First-principles data

According to SevenNet-0 (machine-learned potential), a neutral missing B atom (VB) (next to 4 P) in B3P2As [I-4m2] (30-atom cell, from the pure elements) has a formation energy of 1.83 eV. When VN (Fm-3m) is measured, the work function is 3.56 eV. At the WC level, the (11-20) surface of WC-type VN [P-6m2] (5.4 Å film) shows a work function of 3.84 eV. At the MACE-MPA-0 (machine-learned potential) level, Cd2ZnMgO4 [Amm2] shows a bulk modulus of 96 GPa. At the LAK level, the (110) surface of YLuN2 [P4/mmm] (4.7 Å film) (remark: doubtful: it includes the strain energy of another functional's geometry) shows a surface energy of 1.00 J/m². According to GGA-PBEsol, a neutral Fe-on-In antisite defect (FeIn) in Fe3InO6 [R3] (40-atom cell) has a mean outward shift of the defect site's first shell of neighbours of -0.066 Å and a largest shift of a host atom of 0.163 Å. According to MACE-MPA-0+D3(BJ) (machine-learned potential), Hg4Cd4SSeTe6 [Pmm2] has a transverse speed of sound in a polycrystal of 1.352 km/s and an elastic Debye temperature of 141.2 K. In experiments on Zn2Te3O8 (C2/c), the formation enthalpy is -1722 kJ/mol (powder, 298.15 K, acid-solution calorimetry in 5 N HCl). At the SCAN level, Zn2Te3O8 [C2/c] (remark: doubtful: it includes the strain energy of another functional's geometry) shows a formation energy of -1.34 eV per atom. At the GGA-PBE level, FeB-type YNi [Pnma] (remark: doubtful: it includes the strain energy of another functional's geometry) shows a formation energy of -0.44 eV per atom. According to GGA-PBEsol, Ta2RhAlO8 [Imm2] has a volume of 10.7 Å³ per atom. According to GGA-PBE, a two-dimensional (2D) nanosheet of Mo2SSe2Te [P2_1/m] (1 layer) has a hole mass (harmonic mean over directions) of 0.654 m_e. According to GGA-PBE, FeRuLa2Si2 [P-4m2] has a density of states within about 0.4 eV of the Fermi level of 0.791 states/eV per atom. According to GGA-PBEsol, Pb2CGe(11-20) [R3m] (6.2 Å film) has a work function of 3.51 eV. At the DFT-LDA level, ZrGeTe(1 0 0) [P4/nmm] (7.8 Å film) (remark: doubtful: it includes the strain energy of another functional's geometry) shows a surface energy of 1.43 J/m². According to r²SCAN, hR3-calcium disilicide(11-20) (7.6 Å film) has a density of states within about 0.2 eV of the Fermi level of 0.580 states/eV per atom. At the vdW-DF level, thortveitite-type cadmium pyrovanadate(1 1 0) (11.1 Å film) (remark: doubtful: it includes the strain energy of another functional's geometry) shows a surface energy of 0.47 J/m². At the GGA-PBE level, Sn substituting for Sb in GaAlSb2 [P-4m2] (1 in 16) shows a lattice constant a of 4.402 Å, a lattice constant c of 6.223 Å, a mean distance from the doped site to its 4 nearest neighbours of 2.659 Å and a change in volume per atom of 0.061 %. According to PW91, C40 tantalum disilicide(0001) (10.9 Å film) has a density of states within about 0.2 eV of the Fermi level of 0.708 states/eV per atom. According to DFT-LDA, CrCsAsPTe7 [P1] has a largest spin moment on one atom of 2.812 μB. At the GGA-PBEsol level, Fe2CaP2(1 0 0) [I4/mmm] (7.6 Å film) shows a mean distance to the nearest neighbour of 2.309 Å, a distance between the film's outermost nuclei of 5.804 Å and a shortest distance between two atoms of 2.128 Å. At the revTPSS level, the (010) surface of Ge5SSe2Te2 [Cm] (4.0 Å film) (remark: doubtful: it includes the strain energy of another functional's geometry) shows a surface energy of 0.18 J/m². According to GGA-PBEsol, ordered Al0.5In0.5N [P-4m2] has a volume of 12.8 Å³ per atom. According to r²SCAN, F incorporated on the O sublattice (FO) (next to 2 Ti) in Pb2ZrTiO6 (PZT 50/50) [Pmm2] (1 in 24) has a largest spin moment on one atom of 0.211 μB. At the revPBE level, Sb incorporated on the Ti sublattice (SbTi) (site 1 of 2) in Ti3Sr2BaO9 [P-3m1] (1 in 9) (remark: doubtful) shows a net spin moment of the cell of 0.001 μB and a largest spin moment on one atom of 0.000 μB. According to HSE, Sc2InGa3Al6P12 [P1] (remark: doubtful: it includes the strain energy of another functional's geometry) has an energy of mixing from InGaAl2P4 and ScGaAl2P4 in the Pm structure of 0.201 meV/atom. According to HSE, N incorporated on the O sublattice (NO) (site 2 of 2) in TiMg2GeO6 [R3] (1 in 24) has a calculated gap between filled and empty levels of 2.893 eV, a net spin moment of the cell of 1 μB and a largest spin moment on one atom of 0.622 μB. At the r2SCAN+D3(BJ)-ATM level, a neutral Ga-on-Sb antisite defect (GaSb) (next to 2 Ga and 2 In) in AlGa2In5Sb8 [Amm2] (32-atom cell) shows a calculated gap between filled and empty levels of 0.000 eV. According to SevenNet-l3i5 (machine-learned potential), NiCoFe [P2/m] has a formation energy of -0.04 eV per atom. At the GGA-PBE level, Pd2Pt(0 0 1) [I4/mmm] (5.9 Å film) shows a work function of 5.07 eV. Measurements on SnO2 (P42/mnm) find an electron affinity of 4.8 eV. According to revPBE, rutile stannic oxide(0 0 1) (6.4 Å film) has an electron affinity of 5.71 eV. At the GGA-PBE level, WNbSi4 [Cmmm] shows a density of states within about 0.2 eV of the Fermi level of 0.254 states/eV per atom. At the GGA-PBEsol level, rock-salt yttrium arsenide(0 0 1) (5.7 Å film) shows a work function of 3.83 eV. According to HSE06@PBE, KH2OBr3 [Pc] has a calculated widest gap near the Fermi level of 3.488 eV and a calculated gap between filled and empty levels of 3.488 eV.